DFT results

At the AM05 level, LiCa2NSe (space group P4/mmm) (remark: doubtful) shows a mean high-frequency relative permittivity of 6.793 and a mean long-wavelength refractive index of 2.606.

According to BLYP+D3, tetragonal BiOCl has an average volume per atom of 20.3 Å3/atom. When BiOCl (P4/nmm) is measured, the volume is 18.52 Å³/atom (diffraction).